First-principles data

## B2C2Mg (P222_1, No. 17)
PBEsol results
shear modulus G: 104 GPa
Young's modulus of elasticity: 257 GPa

## Ge3LiP3 (P4/m, No. 83)
r²SCAN+rVV10 results
shear modulus G: 18 GPa
Young's modulus of elasticity: 45 GPa

## CdMgS4Zn2 (I-4, No. 82)
r²SCAN+rVV10 results
shear modulus G: 25 GPa
Young's modulus of elasticity: 67 GPa

## BCaClN2Sr (Pnma, No. 62)
r²SCAN results
shear modulus G: 22 GPa
Young's modulus of elasticity: 59 GPa

## La3Dy3Cu2Si2S14 (P3)
r²SCAN+rVV10 results
shear modulus G: 38 GPa
Young's modulus of elasticity: 97 GPa

## CrO4Pd (Cmmm, No. 65)
r²SCAN results
shear modulus G: 98 GPa
Young's modulus of elasticity: 260 GPa

## Ba3NiO5 (I4/mcm, No. 140)
r²SCAN results
shear modulus G: 35 GPa
Young's modulus of elasticity: 92 GPa

## BaMoSe32Sn30 (P1, No. 1)
r²SCAN+rVV10 results
shear modulus G: 19 GPa
Young's modulus of elasticity: 46 GPa

## Ta2O5 (C2/m)
r²SCAN results
shear modulus G: 69 GPa
Young's modulus of elasticity: 178 GPa
measured: Ta2O5 (phase not stated): shear modulus 58 GPa (effective C44 of textured sputtered film, surface acoustic waves), Young's modulus 140 GPa (deposited film)

## B2Co2Fe3 (Cmmm, No. 65)
r²SCAN results
shear modulus G: 141 GPa
Young's modulus of elasticity: 346 GPa

## GeHf3O8 (P-43m, No. 215)
r²SCAN results
shear modulus G: 99 GPa
Young's modulus of elasticity: 263 GPa

## zavaritskite (BiOF) (P4/nmm)
r²SCAN results
shear modulus G: 33 GPa
Young's modulus of elasticity: 89 GPa

## Cd4O9Ta2 (Cc, No. 9)
r²SCAN results
shear modulus G: 55 GPa
Young's modulus of elasticity: 148 GPa

## AlO(OH) (R3m)
r²SCAN+rVV10 results
shear modulus G: 67 GPa
Young's modulus of elasticity: 172 GPa
measured: AlO(OH) (Pmn21): shear modulus 145.2 GPa (single crystal, Brillouin scattering)

## BaO6Rb2Ti2 (I4/mmm, No. 139)
r²SCAN results
shear modulus G: 34 GPa
Young's modulus of elasticity: 89 GPa

## Li9Ba2Cu19 (P-3m1)
r²SCAN+rVV10 results
shear modulus G: 21 GPa
Young's modulus of elasticity: 53 GPa

## CuZrO3 (copper zirconate) (P2_1/c, No. 14)
r²SCAN+U+rVV10 results
shear modulus G: 73 GPa
Young's modulus of elasticity: 193 GPa

## Ru3Si3Y2 (P4/nmm, No. 129)
r²SCAN results
shear modulus G: 76 GPa
Young's modulus of elasticity: 191 GPa

## SbSn4Te3 (I4/mmm, No. 139)
r²SCAN+rVV10 results
shear modulus G: 24 GPa
Young's modulus of elasticity: 62 GPa

## KZr2N2Se2 (R-3m)
r²SCAN results
shear modulus G: 36 GPa
Young's modulus of elasticity: 94 GPa

## BCHfNb (Cmcm, No. 63)
r²SCAN results
shear modulus G: 168 GPa
Young's modulus of elasticity: 413 GPa

## LiMg3AlTe5 (C222)
r²SCAN results
shear modulus G: 14 GPa
Young's modulus of elasticity: 37 GPa

## As4BaLaO2Ti4 (P4/mmm, No. 123)
r²SCAN results
shear modulus G: 40 GPa
Young's modulus of elasticity: 105 GPa

## Sc5Se6 (C2/m, No. 12)
r²SCAN results
shear modulus G: 49 GPa
Young's modulus of elasticity: 119 GPa